Simulation summary

formula; symmetry; system; experimental value; functional; remark; calculated energy band gap [eV]
GaAlNSb; #156; at the lattice parameters of InAlNSb; -; PBE; -; 0.00
WMoS2Se2; #156; +2.4% isotropic strain within the (0001) plane; WMoS2Se2 (alloy, P63/mmc): optical gap 1.74 eV (nanostructure, UV-Vis absorbance); LDA; -; 0.46
Ag; #166; uniaxially strained by -3% along [1-100]; unstrained Ag (phase not stated): band gap 0 eV (a metal, no gap); PBEsol; -; 0.00
In6WO12; #148; +0.75% isotropic strain within the (0001) plane; -; PBEsol; -; 2.05
HfS2; #164; at the lattice parameters of HfSe2; unstrained HfS2 (1T, CdI2-type, P-3m1): band gap 1.99 eV (300 K, optical absorption); PBE+D3(BJ); -; 1.28
perovskite Ti3AlN; -; at a pressure of 6 GPa; -; PBEsol; -; 0.00
SiGe7; #156; -; -; PBE; doubtful: so small a gap may close between the k-points; 0.03
Au3In2Ag; #12; at a pressure of 4 GPa; -; r²SCAN; -; 0.00
WMo3; #10; uniaxially strained by +4.5% along [100]; -; PBEsol; -; 0.00
2H-CuGaO2; P63/mmc; -; CuGaO2 (phase not stated): optical gap 3.6 eV (direct absorption edge, at F and L points); HSE06; -; 2.43
Ge5Si3; R3m; +1.5% uniaxial strain along [0001]; -; LAK; -; 0.95
tetragonal KHF2; -; -; -; GW (G0W0 from PBE); -; 10.98
TaNbO5; Pmm2; -1% uniaxial strain along [001]; -; PBE; -; 1.94
SrHfH6; R-3m; -; -; PBE; -; 0.00
AlBP2; -; two-dimensional crystal; -; PBE; -; 1.67
Sn5SeTe4; #12; -; -; PBE; -; 0.00
Ba2SnPbO6; #123; -; -; BLYP; -; 0.00
AuGaF4; #65; -; -; B3LYP; -; 2.11
half-Heusler ScNiBi; -; -2.4% isotropic strain within the (001) plane; -; HSE06; -; 0.20
WZrTe4; #11; -; -; PBE+D3(BJ); -; 0.00
GaAlAs2; #160; -2.4% isotropic strain within the (0001) plane; -; GW (G0W0 from PBE); -; 1.67
Pd3Ni5Si8; #8; -; -; LDA; -; 0.00
rutile GeO2; #136; +0.75% isotropic strain within the (110) plane; unstrained GeO2 (rutile, P42/mnm): band gap 4.68 eV (10 K, optical absorption); HSE06@PBE; -; 2.76
WMo3Se2Te6; #187; +1.12% shear, axes [11-20] and [1-100]; -; PBE0@PBE; -; 1.44
ZrVS4; #7; ferromagnetic order; -; PBE; doubtful: so small a gap may close between the k-points; 0.03
chalcopyrite AgAlSe2; #122; -4.5% isotropic strain within the (100) plane; unstrained AgAlSe2 (I-42d): band gap 2.55 eV; PBE0@PBE; -; 2.84
CaO2; #139; -; -; r²SCAN; doubtful; 3.48
SnSi3; #115; -; -; PBE0@PBE; -; 1.26
Li5F3Cl2; #166; at a pressure of 1.5 GPa; -; PBEsol; -; 4.64
Co2Ag2AlAs; P3m1; -; -; PBE; -; 0.00
Sr2ZrRuO6; #87; uniaxially strained by -1% along [001]; -; PBE; -; 0.00
InOBr; #70; -; -; r²SCAN+D3(BJ)-ATM; -; 0.00